Simulation summary

1. InCsS<sub>2</sub> (I-4m2, tetragonal): HSE06 hybrid DFT frequency of the lowest Γ-point optical mode (negative values denote imaginary frequencies) 55.44 cm^-1
2. Sn4Te5 (I4/m): PBEsol+D3(BJ) atomic volume 30 Å³/atom
3. zinc-blende CdSe, (110) plane strained biaxially by +2%: HSE06 hybrid DFT theoretical E<sub>g</sub>^dir 1.333 eV, strain energy 5.507 meV atom⁻¹, mean biaxial stress (tension positive) 1.599 GPa; vs lab value: unstrained CdSe (sphalerite, F-43m): band gap = 1.7 eV (300 K, direct)
4. ordered Sn<sub>0.25</sub>Si<sub>0.75</sub> (Cmcm, orthorhombic): LDA (VWN) theoretical E<sub>g</sub>^dir 0.359 eV
5. CrF<sub>3</sub> (R-3c, rhombohedral): LAK max. atomic spin moment m<sub>s</sub> 2.840 μ_B; vs lab value: ordered moment = 3 μB (for Cr, 4.2 K)
6. PdFe<sub>5</sub>Pt<sub>2</sub> (I4/mmm, tetragonal): r2SCAN meta-GGA net spin moment 2.1 Bohr magnetons per atom
7. CdSiP<sub>2</sub> (I-42d, tetragonal), +1.2% axial strain in the [110] direction: r2SCAN meta-GGA strain averaged over the two transverse directions -0.366 %
8. W<sub>2</sub>B (I4/mcm, tetragonal), (110) plane strained biaxially by -1.5%: DFT (PBEsol) (remark: without LO-TO splitting) ω<sub>max</sub>(Γ) 621 cm^-1
9. Au2ZnCl4 (I-42m): PET-OMat-S (machine-learned potential) ΔE<sub>f</sub> -0.6 eV/atom
10. LaAuGa2Al4 (P4/mmm): r²SCAN+SOC atomic volume 19 Å³/atom
11. ScAlN2 (R3m), +3% biaxial strain in the (0001) plane, other dimensions held: PET-OMAD-S (machine-learned potential) strain energy 24.72 meV atom⁻¹, mean biaxial stress (tension positive) 10.04 GPa
12. InWO<sub>4</sub> (C2/m, monoclinic): DFT (PBEsol) θ<sub>D</sub> from elastic constants 463.3 K
13. Si<sub>4</sub>CGe<sub>3</sub> (Amm2, orthorhombic), at 3 GPa: r2SCAN meta-GGA density of electronic states g(E) within roughly 0.2 eV on either side of the Fermi level 0.055 states/eV per atom
14. FeGaGe (P4/nmm): SevenNet-l3i5 (machine-learned potential) atomic volume 15 Å³/atom
15. LiCd2InTe2Se2 (Fmm2): AM05 ΔE<sub>f</sub> -0.6 eV/atom
16. SnPbMg<sub>2</sub>Te<sub>4</sub> (Pmm2, orthorhombic): DFT-LDA ΔE<sub>f</sub> -0.6 eV/atom
17. stannite Cu2MnSnS4 (I-42m), +0.5% biaxial strain in the (110) plane: HSE06 hybrid DFT max. atomic spin moment m<sub>s</sub> 4.470 μ_B, strain energy 0.377 meV atom⁻¹, mean biaxial stress (tension positive) 0.586 GPa; vs lab value: unstrained Cu2MnSnS4 (I-42m): ordered moment = 4.28 μB (single crystal, for Mn, 2 K, single-crystal neutron diffraction)
18. TaNb3Mo2C3 (P3m1): DFT (PBEsol) electron-phonon resistivity at 300 K 23 uOhm cm
19. Al<sub>2</sub>GaIn<sub>2</sub>As<sub>5</sub> (I-4m2, tetragonal): SevenNet-l3i5 (machine-learned potential) elastic modulus C<sub>44</sub> 32.97 GPa, Poisson's ratio (Voigt–Reuss–Hill average) 0.293, empirically estimated Vickers hardness 4.125 GPa, polycrystalline longitudinal sound velocity 4.487 km s⁻¹, transverse wave speed c<sub>T</sub> in a polycrystalline solid 2.426 km s⁻¹, θ<sub>D</sub> from elastic constants 271.9 K
20. BeHg<sub>2</sub>CdTe<sub>4</sub> (I-4, tetragonal): MACE-MPA-0 (machine-learned potential) (remark: without LO-TO splitting) ω<sub>max</sub>(Γ) 422 cm^-1
21. HfZr2Ti3Nb3Ga3 (Cmm2): rVV10 (remark: doubtful: it includes the strain energy of another functional's geometry) mixing energy relative to HfTiNbGa and ZrTiNbGa in the P4mm structure 0.286 meV atom⁻¹
22. ScTlF<sub>6</sub> (R-3, rhombohedral): DFT (PBEsol) (remark: without LO-TO splitting) ω<sub>max</sub>(Γ) 581 cm^-1
23. L12 Pt3Sn (Pm-3m), -2% biaxial strain in the (001) plane: HSE06 hybrid DFT atomic volume 16 Å³/atom; vs lab value: unstrained Pt3Sn (Pm-3m): volume = 16.00 Å³/atom (diffraction)
24. RhB (P-6m2, hexagonal): r2SCAN meta-GGA phonon-limited basal-plane resistivity at 300 K 45.75 uOhm cm, c-axis resistivity due to electron-phonon scattering at 300 K 94.25 uOhm cm, electron-phonon coupling parameter 0.566, conduction-electron mean free path at 300 K 4.452 nm
25. Ta<sub>2</sub>BiInO<sub>8</sub> (P-1, triclinic), (001) plane strained biaxially by -0.8%: DFT (PBEsol) (remark: without LO-TO splitting) ω<sub>max</sub>(Γ) 855 cm^-1
26. BeCu2SnTe4 (I-4), -0.8% uniaxial strain along [100]: HSE06 hybrid DFT theoretical E<sub>g</sub>^dir 1.079 eV, strain energy 0.266 meV atom⁻¹, uniaxial stress σ (positive in tension) -0.391 GPa
27. Fr<sub>2</sub>AsOCl<sub>4</sub>F (I4mm, tetragonal), uniaxial ε_[001] = -2.4%, ε<sub>⊥</sub> = 0: PET-MAD-S 1.6 (machine-learned potential) frequency of the lowest Γ-point optical mode (negative values denote imaginary frequencies) -66.05 cm^-1
28. HfRuIrIn (F-43m): PET-OMAD-S (machine-learned potential) frequency of the lowest Γ-point optical mode (negative values denote imaginary frequencies) 149.3 cm^-1
29. Mo<sub>3</sub>TiSi<sub>2</sub>C<sub>6</sub> (P3m1, trigonal), -0.75% axial strain in the [0001] direction: DFT (PBEsol) (remark: without LO-TO splitting) ω<sub>max</sub>(Γ) 763 cm^-1
30. BaLi<sub>2</sub>SiO<sub>4</sub> (I-42m, tetragonal): SevenNet-l3i5 (machine-learned potential) (remark: without LO-TO splitting) ω<sub>max</sub>(Γ) 831 cm^-1
31. InBPSb (R3m): PBEsol on HSE06 bands+SOC orientation-averaged electron mobility at 300 K 320.3 cm2/V·s, μ<sub>e</sub>,ab (300 K) 302.7 cm2/V·s, c-axis component of the electron mobility tensor at 300 K 355.6 cm2/V·s, μ<sub>e</sub> along the stress axis at 300 K 355.6 cm2/V·s, average electron mobility perpendicular to the stress at 300 K 302.7 cm2/V·s, p-type carrier mobility at 300 K (orientational average) 1102 cm2/V·s
32. ordered Zr<sub>0.75</sub>Ti<sub>0.25</sub>S<sub>2</sub> (R-3m, rhombohedral): SCAN (remark: doubtful: it includes the strain energy of another functional's geometry) mixing energy relative to TiS<sub>2</sub> and ZrS<sub>2</sub> in the Fd-3m structure 9.972 meV atom⁻¹